Simulation summary

r²SCAN gives LaPt2GaAl [P4/nmm] an energy of the lowest plasmon mode of 12.49 eV.
r2SCAN with HSE06 band edges gives iron incorporated on the calcium sublattice in ordered Sr0.25Ca0.75O [No. 221] an emission FWHM at 300 K for hole capture in charge state 0 of 0.68 eV.
HSE06 gives K4ThPu3S8 [No. 166] a theoretical electronic band gap of 0.13 eV.
G0W0 and the Bethe-Salpeter equation, for the lowest exciton, which may be dark or indirect gives ZnCo2O4 [Fd-3m] (on the r2SCAN+U structure) a theoretical optical energy gap of 1.70 eV. In experiments on ZnCo2O4 (Fd-3m), the band gap is 1.3 eV (film, x-ray photoemission and absorption with optical spectroscopy).
r2SCAN with spin–orbit coupling gives CoIr6Pt [No. 12] a m_orb(Co) for M ∥ [1 0 −0.02] of 0.047 Bohr magnetons and a Co orbital moment for magnetization along the b axis of 0.070 Bohr magnetons.
HSE06 gives holes in NdTeCl [No. 129] a Seebeck coefficient at 600 K and a carrier concentration of 1e+21 cm⁻³ of 59 μV K⁻¹.
r2SCAN with spin–orbit coupling gives V10Ga6N [No. 162] a magnetic anisotropy energy density of -0.011 MJ/m³ and a magnetocrystalline anisotropy energy of -0.0038 meV per magnetic atom.
r²SCAN gives BaMgCuGa [No. 160] a principal component of the electric field gradient at the gallium site of 3.17 ×10²¹ V/m², a ηQ(Ga) of 0.00, an abs(CQ) for Ga of 13.1 MHz and a highest nuclear quadrupole resonance frequency of gallium of 6.55 MHz.
r2SCAN with spin–orbit coupling gives ScMnFeSi2 [No. 119] a μ_orb of Mn (spins ∥ c) of 0.019 Bohr magnetons, a μ_orb of Fe (spins ∥ c) of 0.048 Bohr magnetons, a μ_orb of Sc (spins ∥ a) of -0.009 Bohr magnetons, a μ_orb of Mn (spins ∥ a) of 0.023 Bohr magnetons and a μ_orb of Fe (spins ∥ a) of 0.045 Bohr magnetons.
r²SCAN gives the 193Ir Mössbauer parameters of TiIrZn2 [No. 11] a quadrupole splitting (QS) at the Ir site of -1.56 mm/s, a principal component of the electric field gradient at the iridium site of -10.0 ×10²¹ V/m² and a ηQ(Ir) of 0.24.
r²SCAN predicts that Mn3GeS7 [No. 1] has a TN of 89 K, a MFA critical temperature Tc of 238 K, a Curie–Weiss temperature of -154 K, a magnon band width of 40 meV, a highest magnon speed of 8.4 km/s and a slowest magnon speed of 4.1 km/s.
r²SCAN predicts that La6SnO12 [No. 2] has a N(EF) of 0.20 per eV per atom.
r2SCAN with spin–orbit coupling predicts that Mn5Rh6Sb [Immm] has a magnetic anisotropy energy density of 0.091 MJ/m³ and a magnetocrystalline anisotropy energy of 0.020 meV per magnetic atom.
r²SCAN predicts that AuSb2O6 [No. 136] has a principal component of the electric field gradient at the gold site of 30.6 ×10²¹ V/m², a ηQ(Au) of 0.18, an abs(CQ) for Au of 404 MHz and a highest nuclear quadrupole resonance frequency of gold of 203 MHz.
r²SCAN gives CaCrNiP2 [I-4m2] a spin-wave stiffness of 728 meV Å² and an Aex of 7.0 pJ/m.
r2SCAN+rVV10 predicts that InPO4(011) deposited on K2S3(010) has an ideal work of separation of 0.78 J/m2.
r2SCAN with HSE06 band edges gives chlorine incorporated on the oxygen sublattice in indium titanate [No. 62] (Wyckoff position 4c at (0.37, 0.25, 0.15), growth conditions giving the defect its lowest formation energy) (remark: further charges may be stable) a formation energy for EF in the middle of the band gap of 0.18 eV.
r²SCAN gives the 197Au Mössbauer spectrum of Mg2AgAu [P4/mmm] a quadrupole splitting (QS) at the Au site of -0.28 mm/s, a principal component of the electric field gradient at the gold site of -2.66 ×10²¹ V/m² and a ηQ(Au) of 0.00.
r2SCAN+rVV10 predicts that Rb2KAu3As2 [No. 166] has a principal component of the electric field gradient at the arsenic site of -0.37 ×10²¹ V/m², an abs(CQ) for As of 2.76 MHz and a highest nuclear quadrupole resonance frequency of arsenic of 1.38 MHz.
r²SCAN gives stannite Cu2HgGeS4 [I-42m] an abs(CQ) for Hg of 106 MHz and a highest nuclear quadrupole resonance frequency of mercury of 53.1 MHz.
r²SCAN gives the 189Os Mössbauer parameters of V8Os [No. 139] an osmium nuclear quadrupole coupling e²Qq of 6.51 mm/s, a principal component of the electric field gradient at the osmium site of 9.13 ×10²¹ V/m² and a ηQ(Os) of 0.00.
r2SCAN with spin–orbit coupling predicts that VFe6Co [No. 123] has a magnetic anisotropy energy density of 0.057 MJ/m³, a magnetocrystalline anisotropy energy of 0.0042 meV per magnetic atom, a magnetocrystalline anisotropy field μ₀H_A of 0.077 T, a magnetic hardness parameter κ of 0.14 and a theoretical limit of the magnetic energy product (BH)_max of 109 kJ/m³.
HSE06 predicts that MgCo3FeO8 [No. 12] has a theoretical smallest direct band-gap energy Eg,dir of 2.52 eV.
r²SCAN gives the 193Ir Mössbauer parameters of CoIr [No. 12] a quadrupole splitting (QS) at the Ir site of -0.18 mm/s, a principal component of the electric field gradient at the iridium site of -1.19 ×10²¹ V/m² and a ηQ(Ir) of 0.23.